r2SCAN+rVV10 predicts that zinc-blende indium monophosphide has a lattice contribution to the thermal conductivity along a at 300 K (Boltzmann transport, r2SCAN functional) of 71.14 W/m·K, a lattice contribution to the thermal conductivity along b at 300 K (Boltzmann transport, r2SCAN meta-GGA) of 71.14 W/m·K, a lattice contribution to the c-axis thermal conductivity at 300 K from Boltzmann transport theory at the r2SCAN level of 71.14 W/m·K, a mean free path above which phonons carry half of the heat at 300 K (Boltzmann transport, r²SCAN) of 753.4 nm, an isotopically pure average lattice thermal conductivity at 300 K (r2SCAN, BTE) of 71.85 W/m·K and a 4ph scattering rate Γ_4ph normalised by the total rate for heat-carrying modes at 300 K (BTE with r2SCAN force constants) of 33.4 %. Measurements on InP (F-43m) find a thermal conductivity of 0.7 W/(cm K) (zincblende, 300 K) and a thermal conductivity of 0.67 W/(cm K) (zincblende, 300 K, n-type, 7e15 to 2e17 cm-3, macrocrystalline). r2SCAN meta-GGA gives Ruddlesden–Popper Sr3Ti2O7 in No. 139 a lattice contribution to the thermal conductivity along a at 300 K (Boltzmann transport, r2SCAN functional) of 5.69 W/m·K, a lattice contribution to the thermal conductivity along b at 300 K (Boltzmann transport, r2SCAN meta-GGA) of 5.69 W/m·K, a lattice contribution to the c-axis thermal conductivity at 300 K from Boltzmann transport theory at the r2SCAN level of 2.91 W/m·K, a mean free path above which phonons carry half of the heat at 300 K (Boltzmann transport, r²SCAN) of 3.2 nm, an isotopically pure average lattice thermal conductivity at 300 K (r2SCAN, BTE) of 4.77 W/m·K and a 4ph scattering rate Γ_4ph normalised by the total rate for heat-carrying modes at 300 K (BTE with r2SCAN force constants) of 14.3 %. r2SCAN meta-GGA gives YMoN2 in No. 62 (remark: without scattering by electrons; metallic, and in good metals electrons carry most of the heat; the lattice part leaves out scattering by electrons, so may be too high) a lattice contribution to the thermal conductivity along a at 300 K (Boltzmann transport, r2SCAN functional) of 21.25 W/m·K, a lattice contribution to the thermal conductivity along b at 300 K (Boltzmann transport, r2SCAN meta-GGA) of 32.94 W/m·K, a lattice contribution to the c-axis thermal conductivity at 300 K from Boltzmann transport theory at the r2SCAN level of 18.65 W/m·K, an isotopically pure average lattice thermal conductivity at 300 K (r2SCAN, BTE) of 25.70 W/m·K and a r2SCAN-BTE phonon thermal conductivity at 300 K, maximised over all directions of 32.94 W/m·K. r2SCAN+rVV10 gives Cd4BeTe5 in No. 82 a lattice contribution to the thermal conductivity along a at 300 K (Boltzmann transport, r2SCAN functional) of 3.80 W/m·K, a lattice contribution to the thermal conductivity along b at 300 K (Boltzmann transport, r2SCAN meta-GGA) of 3.80 W/m·K, a lattice contribution to the c-axis thermal conductivity at 300 K from Boltzmann transport theory at the r2SCAN level of 3.26 W/m·K, a mean free path above which phonons carry half of the heat at 300 K (Boltzmann transport, r²SCAN) of 175.3 nm, an isotopically pure average lattice thermal conductivity at 300 K (r2SCAN, BTE) of 3.65 W/m·K and a 4ph scattering rate Γ_4ph normalised by the total rate for heat-carrying modes at 300 K (BTE with r2SCAN force constants) of 18.0 %. r2SCAN meta-GGA predicts that cubic magnesium dioxide has a lattice contribution to the thermal conductivity along a at 300 K (Boltzmann transport, r2SCAN functional) of 39.42 W/m·K, a lattice contribution to the thermal conductivity along b at 300 K (Boltzmann transport, r2SCAN meta-GGA) of 39.42 W/m·K, a lattice contribution to the c-axis thermal conductivity at 300 K from Boltzmann transport theory at the r2SCAN level of 39.42 W/m·K, a mean free path above which phonons carry half of the heat at 300 K (Boltzmann transport, r²SCAN) of 34.8 nm, an isotopically pure average lattice thermal conductivity at 300 K (r2SCAN, BTE) of 41.96 W/m·K and a 4ph scattering rate Γ_4ph normalised by the total rate for heat-carrying modes at 300 K (BTE with r2SCAN force constants) of 7.0 %. r2SCAN+rVV10 gives NaGaO2 in Pna21 a lattice contribution to the thermal conductivity along a at 300 K (Boltzmann transport, r2SCAN functional) of 7.85 W/m·K, a lattice contribution to the thermal conductivity along b at 300 K (Boltzmann transport, r2SCAN meta-GGA) of 10.89 W/m·K, a lattice contribution to the c-axis thermal conductivity at 300 K from Boltzmann transport theory at the r2SCAN level of 9.61 W/m·K, a mean free path above which phonons carry half of the heat at 300 K (Boltzmann transport, r²SCAN) of 46.6 nm, an isotopically pure average lattice thermal conductivity at 300 K (r2SCAN, BTE) of 9.51 W/m·K and a 4ph scattering rate Γ_4ph normalised by the total rate for heat-carrying modes at 300 K (BTE with r2SCAN force constants) of 8.5 %. r2SCAN+rVV10 predicts that 1T-platinum(IV) selenide (remark: without scattering by electrons) has a lattice contribution to the thermal conductivity along a at 300 K (Boltzmann transport, r2SCAN functional) of 54.08 W/m·K, a lattice contribution to the thermal conductivity along b at 300 K (Boltzmann transport, r2SCAN meta-GGA) of 54.08 W/m·K, a lattice contribution to the c-axis thermal conductivity at 300 K from Boltzmann transport theory at the r2SCAN level of 3.02 W/m·K, an isotopically pure average lattice thermal conductivity at 300 K (r2SCAN, BTE) of 39.29 W/m·K and a r2SCAN-BTE phonon thermal conductivity at 300 K, maximised over all directions of 54.08 W/m·K. When it is measured, the thermal conductivity is 40.42 W/(m K) (in the basal plane, 59 nm thick flake, from Eg mode, optothermal Raman) and the thermal conductivity is 4.6 W/(m K) (give or take 0.7, along c, at room temperature, by frequency-domain thermoreflectance, on a bulk crystal). r2SCAN meta-GGA predicts that Sr4LaO(BO3)3 in No. 8 has a lattice contribution to the thermal conductivity along a at 300 K (Boltzmann transport, r2SCAN functional) of 1.13 W/m·K, a lattice contribution to the thermal conductivity along b at 300 K (Boltzmann transport, r2SCAN meta-GGA) of 1.03 W/m·K, a lattice contribution to the c-axis thermal conductivity at 300 K from Boltzmann transport theory at the r2SCAN level of 1.37 W/m·K, a mean free path above which phonons carry half of the heat at 300 K (Boltzmann transport, r²SCAN) of 3.4 nm, an isotopically pure average lattice thermal conductivity at 300 K (r2SCAN, BTE) of 1.20 W/m·K and a 4ph scattering rate Γ_4ph normalised by the total rate for heat-carrying modes at 300 K (BTE with r2SCAN force constants) of 34.0 %. r2SCAN+rVV10 gives SnSe (stannous selenide) in No. 62 a lattice contribution to the thermal conductivity along a at 300 K (Boltzmann transport, r2SCAN functional) of 0.93 W/m·K, a lattice contribution to the c-axis thermal conductivity at 300 K from Boltzmann transport theory at the r2SCAN level of 1.43 W/m·K, a mean free path above which phonons carry half of the heat at 300 K (Boltzmann transport, r²SCAN) of 13.0 nm, an isotopically pure average lattice thermal conductivity at 300 K (r2SCAN, BTE) of 1.79 W/m·K and a 4ph scattering rate Γ_4ph normalised by the total rate for heat-carrying modes at 300 K (BTE with r2SCAN force constants) of 16.0 %. As measured, it has a thermal conductivity of 0.65 W/(m K) (polycrystal, 300 K, total) and a thermal conductivity of 1.9 W/(m K) (single crystal, along c, 300 K, total). r2SCAN+rVV10 gives 1T-ZrSe2 in P-3m1 a lattice contribution to the thermal conductivity along a at 300 K (Boltzmann transport, r2SCAN functional) of 11.01 W/m·K, a lattice contribution to the thermal conductivity along b at 300 K (Boltzmann transport, r2SCAN meta-GGA) of 11.01 W/m·K, a lattice contribution to the c-axis thermal conductivity at 300 K from Boltzmann transport theory at the r2SCAN level of 2.22 W/m·K, a mean free path above which phonons carry half of the heat at 300 K (Boltzmann transport, r²SCAN) of 52.6 nm, an isotopically pure average lattice thermal conductivity at 300 K (r2SCAN, BTE) of 8.22 W/m·K and a 4ph scattering rate Γ_4ph normalised by the total rate for heat-carrying modes at 300 K (BTE with r2SCAN force constants) of 6.0 %. r2SCAN meta-GGA predicts that Ag2ZnSiTe4 in No. 82 has a lattice contribution to the thermal conductivity along a at 300 K (Boltzmann transport, r2SCAN functional) of 1.28 W/m·K, a lattice contribution to the thermal conductivity along b at 300 K (Boltzmann transport, r2SCAN meta-GGA) of 1.28 W/m·K, a lattice contribution to the c-axis thermal conductivity at 300 K from Boltzmann transport theory at the r2SCAN level of 1.21 W/m·K, a mean free path above which phonons carry half of the heat at 300 K (Boltzmann transport, r²SCAN) of 59.1 nm, an isotopically pure average lattice thermal conductivity at 300 K (r2SCAN, BTE) of 1.28 W/m·K and a 4ph scattering rate Γ_4ph normalised by the total rate for heat-carrying modes at 300 K (BTE with r2SCAN force constants) of 23.0 %. r2SCAN+rVV10 gives Ge2SeS in P-1 a lattice contribution to the thermal conductivity along a at 300 K (Boltzmann transport, r2SCAN functional) of 4.79 W/m·K, a lattice contribution to the thermal conductivity along b at 300 K (Boltzmann transport, r2SCAN meta-GGA) of 4.78 W/m·K, a lattice contribution to the c-axis thermal conductivity at 300 K from Boltzmann transport theory at the r2SCAN level of 2.06 W/m·K, a mean free path above which phonons carry half of the heat at 300 K (Boltzmann transport, r²SCAN) of 31.9 nm, an isotopically pure average lattice thermal conductivity at 300 K (r2SCAN, BTE) of 4.03 W/m·K and a 4ph scattering rate Γ_4ph normalised by the total rate for heat-carrying modes at 300 K (BTE with r2SCAN force constants) of 9.8 %. r2SCAN meta-GGA gives CuCdAlS3 in No. 8 a lattice contribution to the thermal conductivity along a at 300 K (Boltzmann transport, r2SCAN functional) of 4.92 W/m·K, a lattice contribution to the thermal conductivity along b at 300 K (Boltzmann transport, r2SCAN meta-GGA) of 6.88 W/m·K, a lattice contribution to the c-axis thermal conductivity at 300 K from Boltzmann transport theory at the r2SCAN level of 5.07 W/m·K, a mean free path above which phonons carry half of the heat at 300 K (Boltzmann transport, r²SCAN) of 167.1 nm, an isotopically pure average lattice thermal conductivity at 300 K (r2SCAN, BTE) of 5.76 W/m·K and a 4ph scattering rate Γ_4ph normalised by the total rate for heat-carrying modes at 300 K (BTE with r2SCAN force constants) of 17.9 %. r2SCAN meta-GGA predicts that Tb2MgSe4 in No. 227 has a lattice contribution to the thermal conductivity along a at 300 K (Boltzmann transport, r2SCAN functional) of 4.72 W/m·K, a lattice contribution to the thermal conductivity along b at 300 K (Boltzmann transport, r2SCAN meta-GGA) of 4.72 W/m·K, a lattice contribution to the c-axis thermal conductivity at 300 K from Boltzmann transport theory at the r2SCAN level of 4.72 W/m·K, a mean free path above which phonons carry half of the heat at 300 K (Boltzmann transport, r²SCAN) of 111.5 nm, an isotopically pure average lattice thermal conductivity at 300 K (r2SCAN, BTE) of 4.78 W/m·K and a 4ph scattering rate Γ_4ph normalised by the total rate for heat-carrying modes at 300 K (BTE with r2SCAN force constants) of 11.0 %. r2SCAN meta-GGA predicts that Mg2ZnTe3 in Cc has a lattice contribution to the thermal conductivity along a at 300 K (Boltzmann transport, r2SCAN functional) of 11.11 W/m·K, a lattice contribution to the thermal conductivity along b at 300 K (Boltzmann transport, r2SCAN meta-GGA) of 10.23 W/m·K, a lattice contribution to the c-axis thermal conductivity at 300 K from Boltzmann transport theory at the r2SCAN level of 11.11 W/m·K, a mean free path above which phonons carry half of the heat at 300 K (Boltzmann transport, r²SCAN) of 266.7 nm, an isotopically pure average lattice thermal conductivity at 300 K (r2SCAN, BTE) of 11.05 W/m·K and a 4ph scattering rate Γ_4ph normalised by the total rate for heat-carrying modes at 300 K (BTE with r2SCAN force constants) of 16.5 %. r2SCAN meta-GGA gives ordered Sc0.25Al0.75N in No. 38 a lattice contribution to the thermal conductivity along a at 300 K (Boltzmann transport, r2SCAN functional) of 117.43 W/m·K, a lattice contribution to the thermal conductivity along b at 300 K (Boltzmann transport, r2SCAN meta-GGA) of 71.88 W/m·K, a lattice contribution to the c-axis thermal conductivity at 300 K from Boltzmann transport theory at the r2SCAN level of 70.18 W/m·K, a mean free path above which phonons carry half of the heat at 300 K (Boltzmann transport, r²SCAN) of 88.1 nm, an isotopically pure average lattice thermal conductivity at 300 K (r2SCAN, BTE) of 86.56 W/m·K and a 4ph scattering rate Γ_4ph normalised by the total rate for heat-carrying modes at 300 K (BTE with r2SCAN force constants) of 2.0 %. r2SCAN meta-GGA predicts that Ag2BeGeO4 in No. 82 has a lattice contribution to the thermal conductivity along a at 300 K (Boltzmann transport, r2SCAN functional) of 1.94 W/m·K, a lattice contribution to the thermal conductivity along b at 300 K (Boltzmann transport, r2SCAN meta-GGA) of 1.94 W/m·K, a lattice contribution to the c-axis thermal conductivity at 300 K from Boltzmann transport theory at the r2SCAN level of 1.31 W/m·K, a mean free path above which phonons carry half of the heat at 300 K (Boltzmann transport, r²SCAN) of 3.6 nm, an isotopically pure average lattice thermal conductivity at 300 K (r2SCAN, BTE) of 1.74 W/m·K and a 4ph scattering rate Γ_4ph normalised by the total rate for heat-carrying modes at 300 K (BTE with r2SCAN force constants) of 31.9 %. r2SCAN+rVV10 predicts that IrTe6Br3 in No. 167 has a lattice contribution to the thermal conductivity along a at 300 K (Boltzmann transport, r2SCAN functional) of 0.48 W/m·K, a lattice contribution to the thermal conductivity along b at 300 K (Boltzmann transport, r2SCAN meta-GGA) of 0.48 W/m·K, a lattice contribution to the c-axis thermal conductivity at 300 K from Boltzmann transport theory at the r2SCAN level of 2.18 W/m·K, a mean free path above which phonons carry half of the heat at 300 K (Boltzmann transport, r²SCAN) of 11.9 nm, an isotopically pure average lattice thermal conductivity at 300 K (r2SCAN, BTE) of 1.06 W/m·K and a 4ph scattering rate Γ_4ph normalised by the total rate for heat-carrying modes at 300 K (BTE with r2SCAN force constants) of 15.0 %. r2SCAN meta-GGA gives Sr2CaWO6 in P21/c a lattice contribution to the thermal conductivity along a at 300 K (Boltzmann transport, r2SCAN functional) of 2.63 W/m·K, a lattice contribution to the thermal conductivity along b at 300 K (Boltzmann transport, r2SCAN meta-GGA) of 2.49 W/m·K, a lattice contribution to the c-axis thermal conductivity at 300 K from Boltzmann transport theory at the r2SCAN level of 2.70 W/m·K, a mean free path above which phonons carry half of the heat at 300 K (Boltzmann transport, r²SCAN) of 27.2 nm, an isotopically pure average lattice thermal conductivity at 300 K (r2SCAN, BTE) of 2.67 W/m·K and a 4ph scattering rate Γ_4ph normalised by the total rate for heat-carrying modes at 300 K (BTE with r2SCAN force constants) of 11.4 %. r2SCAN+rVV10 gives CsAgNpS3 in No. 63 (remark: without scattering by spins) a lattice contribution to the thermal conductivity along a at 300 K (Boltzmann transport, r2SCAN functional) of 3.91 W/m·K, a lattice contribution to the thermal conductivity along b at 300 K (Boltzmann transport, r2SCAN meta-GGA) of 1.01 W/m·K, a lattice contribution to the c-axis thermal conductivity at 300 K from Boltzmann transport theory at the r2SCAN level of 2.80 W/m·K, an isotopically pure average lattice thermal conductivity at 300 K (r2SCAN, BTE) of 2.59 W/m·K and a r2SCAN-BTE phonon thermal conductivity at 300 K, maximised over all directions of 3.91 W/m·K. r2SCAN meta-GGA predicts that Zn3InAlO6 in No. 160 has a lattice contribution to the thermal conductivity along a at 300 K (Boltzmann transport, r2SCAN functional) of 30.58 W/m·K, a lattice contribution to the thermal conductivity along b at 300 K (Boltzmann transport, r2SCAN meta-GGA) of 30.58 W/m·K, a lattice contribution to the c-axis thermal conductivity at 300 K from Boltzmann transport theory at the r2SCAN level of 14.87 W/m·K, a mean free path above which phonons carry half of the heat at 300 K (Boltzmann transport, r²SCAN) of 127.1 nm, an isotopically pure average lattice thermal conductivity at 300 K (r2SCAN, BTE) of 26.54 W/m·K and a 4ph scattering rate Γ_4ph normalised by the total rate for heat-carrying modes at 300 K (BTE with r2SCAN force constants) of 7.0 %. r2SCAN+rVV10 predicts that Mg2ZnS3 in No. 9 has a lattice contribution to the thermal conductivity along a at 300 K (Boltzmann transport, r2SCAN functional) of 13.42 W/m·K, a lattice contribution to the thermal conductivity along b at 300 K (Boltzmann transport, r2SCAN meta-GGA) of 11.56 W/m·K, a lattice contribution to the c-axis thermal conductivity at 300 K from Boltzmann transport theory at the r2SCAN level of 13.57 W/m·K, a mean free path above which phonons carry half of the heat at 300 K (Boltzmann transport, r²SCAN) of 111.8 nm, an isotopically pure average lattice thermal conductivity at 300 K (r2SCAN, BTE) of 13.21 W/m·K and a 4ph scattering rate Γ_4ph normalised by the total rate for heat-carrying modes at 300 K (BTE with r2SCAN force constants) of 8.0 %. r2SCAN meta-GGA predicts that GaAlP2 in P-4m2 has a lattice contribution to the thermal conductivity along a at 300 K (Boltzmann transport, r2SCAN functional) of 57.21 W/m·K, a lattice contribution to the thermal conductivity along b at 300 K (Boltzmann transport, r2SCAN meta-GGA) of 57.21 W/m·K, a lattice contribution to the c-axis thermal conductivity at 300 K from Boltzmann transport theory at the r2SCAN level of 43.25 W/m·K, a mean free path above which phonons carry half of the heat at 300 K (Boltzmann transport, r²SCAN) of 323.0 nm, an isotopically pure average lattice thermal conductivity at 300 K (r2SCAN, BTE) of 54.04 W/m·K and a 4ph scattering rate Γ_4ph normalised by the total rate for heat-carrying modes at 300 K (BTE with r2SCAN force constants) of 5.8 %. r2SCAN meta-GGA predicts that Sr3AlO4F in No. 140 has a lattice contribution to the thermal conductivity along a at 300 K (Boltzmann transport, r2SCAN functional) of 1.94 W/m·K, a lattice contribution to the thermal conductivity along b at 300 K (Boltzmann transport, r2SCAN meta-GGA) of 1.94 W/m·K, a lattice contribution to the c-axis thermal conductivity at 300 K from Boltzmann transport theory at the r2SCAN level of 1.74 W/m·K, a mean free path above which phonons carry half of the heat at 300 K (Boltzmann transport, r²SCAN) of 2.4 nm, an isotopically pure average lattice thermal conductivity at 300 K (r2SCAN, BTE) of 1.87 W/m·K and a 4ph scattering rate Γ_4ph normalised by the total rate for heat-carrying modes at 300 K (BTE with r2SCAN force constants) of 24.5 %.